When WMoC (P3m1) is calculated with PET-OMat-S (machine-learned potential), the single-crystal elastic constant C44 is 126.7 GPa, the Voigt-Reuss-Hill Poisson ratio ν_VRH is 0.286, the polycrystalline longitudinal sound velocity is 6.027 km s⁻¹, the shear sound speed (polycrystalline) is 3.301 km s⁻¹ and the Debye temperature ΘD from the average sound velocity is 470.4 K.
When TiTaVC3 (I4mm) is calculated with PET-OMat-S (machine-learned potential), the single-crystal elastic constant C44 is 160.0 GPa, the Voigt-Reuss-Hill Poisson ratio ν_VRH is 0.226, the polycrystalline longitudinal sound velocity is 7.821 km s⁻¹, the shear sound speed (polycrystalline) is 4.651 km s⁻¹ and the Debye temperature ΘD from the average sound velocity is 706.2 K.
We ran rev-vdW-DF2 on Sr2ZnP2 (I4/mmm) and found that its single-crystal elastic constant C44 is -4.65 GPa.
When In4P3Bi (I-42m) is calculated with PET-OMAD-S (machine-learned potential), the single-crystal elastic constant C44 is 33.29 GPa, the Voigt-Reuss-Hill Poisson ratio ν_VRH is 0.295, the polycrystalline longitudinal sound velocity is 3.909 km s⁻¹, the shear sound speed (polycrystalline) is 2.107 km s⁻¹ and the Debye temperature ΘD from the average sound velocity is 230.6 K.
We ran PBEsol on LiPtIn2 (Fm-3m) and found that its single-crystal elastic constant C44 is 62.39 GPa, its Voigt-Reuss-Hill Poisson ratio ν_VRH is 0.341, its polycrystalline longitudinal sound velocity is 3.758 km s⁻¹, its shear sound speed (polycrystalline) is 1.847 km s⁻¹ and its Debye temperature ΘD from the average sound velocity is 239.0 K.
When AlBP2 (P-4m2) is calculated with PET-OMAD-S (machine-learned potential), the single-crystal elastic constant C44 is 76.14 GPa, the Voigt-Reuss-Hill Poisson ratio ν_VRH is 0.269, the empirically estimated Vickers hardness is 9.162 GPa, the polycrystalline longitudinal sound velocity is 8.525 km s⁻¹, the shear sound speed (polycrystalline) is 4.792 km s⁻¹ and the Debye temperature ΘD from the average sound velocity is 634.4 K.
When Ti3HfCN3 (P4mm) is calculated with SevenNet-l3i5 (machine-learned potential), the single-crystal elastic constant C44 is 134.8 GPa, the Voigt-Reuss-Hill Poisson ratio ν_VRH is 0.271, the polycrystalline longitudinal sound velocity is 7.955 km s⁻¹, the shear sound speed (polycrystalline) is 4.461 km s⁻¹ and the Debye temperature ΘD from the average sound velocity is 677.2 K.
We ran LDA on cubic AlP and found that its single-crystal elastic constant C44 is 61.36 GPa, its Voigt-Reuss-Hill Poisson ratio ν_VRH is 0.277, its empirically estimated Vickers hardness is 7.096 GPa, its polycrystalline longitudinal sound velocity is 7.986 km s⁻¹, its shear sound speed (polycrystalline) is 4.437 km s⁻¹ and its Debye temperature ΘD from the average sound velocity is 540.6 K. In the lab, it shows a microindentation hardness of 5.5 GPa and a Debye temperature of 687 K (300 K).
We ran PBEsol on RbO3Br (R3m) and found that its single-crystal elastic constant C44 is 13.38 GPa, its Voigt-Reuss-Hill Poisson ratio ν_VRH is 0.228, its polycrystalline longitudinal sound velocity is 3.018 km s⁻¹, its shear sound speed (polycrystalline) is 1.791 km s⁻¹ and its Debye temperature ΘD from the average sound velocity is 226.4 K.
When YNi2Si2 (I4/mmm) is calculated with PET-OMAD-S (machine-learned potential), the single-crystal elastic constant C44 is 83.76 GPa, the Voigt-Reuss-Hill Poisson ratio ν_VRH is 0.288, the polycrystalline longitudinal sound velocity is 6.180 km s⁻¹, the shear sound speed (polycrystalline) is 3.373 km s⁻¹ and the Debye temperature ΘD from the average sound velocity is 458.5 K.
When rock-salt ZrN (Fm-3m) is calculated with PBEsol, the single-crystal elastic constant C44 is 120.4 GPa, the Voigt-Reuss-Hill Poisson ratio ν_VRH is 0.255, the polycrystalline longitudinal sound velocity is 8.060 km s⁻¹, the shear sound speed (polycrystalline) is 4.620 km s⁻¹ and the Debye temperature ΘD from the average sound velocity is 671.0 K. In the lab, it shows a C44 of 138 GPa (295 K, neutron scattering), a Poisson's ratio of 0.25 and a Debye temperature of 515 K (calorimetric).
We ran PBEsol on fcc Rh (remark: doubtful) and found that its single-crystal elastic constant C44 is 217.9 GPa. Measurements on it find a C44 of 184 GPa (fcc, 300 K).
We ran PET-OMat-S (machine-learned potential) on TiNbC (P3m1) (remark: doubtful: the cell is unstable against strain in DFT) and found that its single-crystal elastic constant C44 is 33.44 GPa, its Voigt-Reuss-Hill Poisson ratio ν_VRH is 0.342, its polycrystalline longitudinal sound velocity is 6.294 km s⁻¹, its shear sound speed (polycrystalline) is 3.084 km s⁻¹ and its Debye temperature ΘD from the average sound velocity is 430.4 K.
We ran PBEsol on SiSn (P-6m2) (+2.25% biaxial strain in the (0001) plane) and found that its single-crystal elastic constant C44 is 27.51 GPa, its energy relative to the unstrained structure is 11.10 meV atom⁻¹, its ⟨σ∥⟩ (tension positive) is 2.951 GPa, its Voigt-Reuss-Hill Poisson ratio ν_VRH is 0.227, its polycrystalline longitudinal sound velocity is 4.723 km s⁻¹ and its shear sound speed (polycrystalline) is 2.808 km s⁻¹.
When Zr2RuC (P63/mmc) is calculated with PET-OMat-S (machine-learned potential), the single-crystal elastic constant C44 is 37.81 GPa, the Voigt-Reuss-Hill Poisson ratio ν_VRH is 0.335, the polycrystalline longitudinal sound velocity is 5.545 km s⁻¹, the shear sound speed (polycrystalline) is 2.759 km s⁻¹ and the Debye temperature ΘD from the average sound velocity is 367.5 K.
We ran PBEsol on AlGa3N4 (P-43m) and found that its single-crystal elastic constant C44 is 156.3 GPa, its Voigt-Reuss-Hill Poisson ratio ν_VRH is 0.262, its empirically estimated Vickers hardness is 16.31 GPa, its polycrystalline longitudinal sound velocity is 7.851 km s⁻¹, its shear sound speed (polycrystalline) is 4.456 km s⁻¹ and its Debye temperature ΘD from the average sound velocity is 660.3 K.
When hcp Ag is calculated with PET-OMAD-S (machine-learned potential), the single-crystal elastic constant C44 is 35.31 GPa, the Voigt-Reuss-Hill Poisson ratio ν_VRH is 0.341, the polycrystalline longitudinal sound velocity is 3.965 km s⁻¹, the shear sound speed (polycrystalline) is 1.948 km s⁻¹ and the Debye temperature ΘD from the average sound velocity is 255.1 K. Experiment gives Ag (Fm-3m) a Poisson's ratio of 0.367 (293 K, isotropic aggregate), a longitudinal speed of sound of 3.6 km/s (isotropic), a transverse speed of sound of 1600 m/s and a Debye temperature of 214 K (from elastic constants).
We ran PET-OMAD-S (machine-learned potential) on BaGaSiH (P3m1) and found that its single-crystal elastic constant C44 is 41.09 GPa, its Voigt-Reuss-Hill Poisson ratio ν_VRH is 0.206, its polycrystalline longitudinal sound velocity is 4.454 km s⁻¹, its shear sound speed (polycrystalline) is 2.709 km s⁻¹ and its Debye temperature ΘD from the average sound velocity is 328.2 K.
When graphite (C) (P63/mmc) (+2.4% biaxial strain in the (0001) plane) is calculated with rev-vdW-DF2, the single-crystal elastic constant C44 is 18.67 GPa, the energy relative to the unstrained structure is 35.32 meV atom⁻¹, the ⟨σ∥⟩ (tension positive) is 26.65 GPa and the Voigt-Reuss-Hill Poisson ratio ν_VRH is 0.141. Measurements on unstrained C (graphite, P63/mmc) find a C44 of 4 GPa (velocity of sound) and a Poisson's ratio of 0.31 (polycrystal, 298 K, isotropic graphite, extrapolated to zero porosity).
We ran GFN1-xTB (tight binding) on Al2PAs (R-3m) and found that its single-crystal elastic constant C44 is 52.35 GPa, its Voigt-Reuss-Hill Poisson ratio ν_VRH is 0.322, its polycrystalline longitudinal sound velocity is 5.859 km s⁻¹, its shear sound speed (polycrystalline) is 3.001 km s⁻¹ and its Debye temperature ΘD from the average sound velocity is 390.8 K.
We ran PBEsol on hexagonal La2O2S and found that its single-crystal elastic constant C44 is 64.47 GPa, its Voigt-Reuss-Hill Poisson ratio ν_VRH is 0.287, its polycrystalline longitudinal sound velocity is 5.503 km s⁻¹, its shear sound speed (polycrystalline) is 3.006 km s⁻¹ and its Debye temperature ΘD from the average sound velocity is 372.7 K.
We ran PBEsol on Pb2SnSTe2 (P-3m1) and found that its single-crystal elastic constant C44 is 48.69 GPa, its Voigt-Reuss-Hill Poisson ratio ν_VRH is 0.255, its polycrystalline longitudinal sound velocity is 3.425 km s⁻¹, its shear sound speed (polycrystalline) is 1.965 km s⁻¹ and its Debye temperature ΘD from the average sound velocity is 209.7 K.
We ran MACE-MPA-0 (machine-learned potential) on VWCN (P3m1) and found that its single-crystal elastic constant C44 is 104.5 GPa, its Voigt-Reuss-Hill Poisson ratio ν_VRH is 0.325, its polycrystalline longitudinal sound velocity is 6.824 km s⁻¹, its shear sound speed (polycrystalline) is 3.477 km s⁻¹ and its Debye temperature ΘD from the average sound velocity is 545.6 K.
When Zn2HgSSe2 (I-4m2) is calculated with Stillinger-Weber (force field), the single-crystal elastic constant C44 is 35.02 GPa, the Voigt-Reuss-Hill Poisson ratio ν_VRH is 0.325, the polycrystalline longitudinal sound velocity is 4.139 km s⁻¹, the shear sound speed (polycrystalline) is 2.105 km s⁻¹ and the Debye temperature ΘD from the average sound velocity is 245.1 K.
When defect chalcopyrite ZnGa2Se4 (I-4) is calculated with PBEsol, the single-crystal elastic constant C44 is 36.36 GPa, the largest normal-mode wavenumber at the simulation cell's Brillouin-zone center is 253.8 cm-1, the Voigt-Reuss-Hill Poisson ratio ν_VRH is 0.245, the polycrystalline longitudinal sound velocity is 3.852 km s⁻¹, the shear sound speed (polycrystalline) is 2.238 km s⁻¹ and the Debye temperature ΘD from the average sound velocity is 258.0 K.
When L12 LuAl3 is calculated with PBEsol, the single-crystal elastic constant C44 is 72.09 GPa, the Voigt-Reuss-Hill Poisson ratio ν_VRH is 0.181, the polycrystalline longitudinal sound velocity is 5.489 km s⁻¹, the shear sound speed (polycrystalline) is 3.426 km s⁻¹ and the Debye temperature ΘD from the average sound velocity is 429.8 K.
When nitratine (NaNO3) (R-3c) is calculated with PET-OMAD-S (machine-learned potential), the single-crystal elastic constant C44 is 16.40 GPa, the Voigt-Reuss-Hill Poisson ratio ν_VRH is 0.271, the polycrystalline longitudinal sound velocity is 4.638 km s⁻¹, the shear sound speed (polycrystalline) is 2.599 km s⁻¹ and the Debye temperature ΘD from the average sound velocity is 371.3 K. Experimentally, NaNO3 (R-3c) has a C44 of 11.3 GPa (nitratine, single crystal, 298 K) and a longitudinal speed of sound of 5.31 km/s (298 K).
When ScPd3 (Pm-3m) (on the lattice of YPd3) is calculated with LDA, the single-crystal elastic constant C44 is 71.87 GPa, the Voigt-Reuss-Hill Poisson ratio ν_VRH is 0.300, the polycrystalline longitudinal sound velocity is 4.539 km s⁻¹, the shear sound speed (polycrystalline) is 2.428 km s⁻¹ and the Debye temperature ΘD from the average sound velocity is 319.2 K.
We ran PBEsol on K (Im-3m) and found that its single-crystal elastic constant C44 is 2.84 GPa and its Voigt-Reuss-Hill Poisson ratio ν_VRH is 0.346. When it is measured, the C44 is 1.88 GPa (cubic, single crystal, 295 K) and the Poisson's ratio is 0.35 (bcc).
When Al3P2As (P3m1) is calculated with PET-OMat-S (machine-learned potential), the single-crystal elastic constant C44 is 38.89 GPa, the Voigt-Reuss-Hill Poisson ratio ν_VRH is 0.258, the empirically estimated Vickers hardness is 6.664 GPa, the polycrystalline longitudinal sound velocity is 6.988 km s⁻¹, the shear sound speed (polycrystalline) is 3.988 km s⁻¹ and the Debye temperature ΘD from the average sound velocity is 472.9 K.
When L12 Pt3Pb (Pm-3m) is calculated with PBEsol, the single-crystal elastic constant C44 is 65.36 GPa, the Voigt-Reuss-Hill Poisson ratio ν_VRH is 0.382, the polycrystalline longitudinal sound velocity is 3.766 km s⁻¹, the shear sound speed (polycrystalline) is 1.645 km s⁻¹ and the Debye temperature ΘD from the average sound velocity is 216.1 K.
When ScYAlN3 (P3m1) is calculated with MACE-MPA-0 (machine-learned potential), the single-crystal elastic constant C44 is 111.6 GPa, the Voigt-Reuss-Hill Poisson ratio ν_VRH is 0.252, the polycrystalline longitudinal sound velocity is 8.172 km s⁻¹, the shear sound speed (polycrystalline) is 4.706 km s⁻¹ and the Debye temperature ΘD from the average sound velocity is 688.2 K.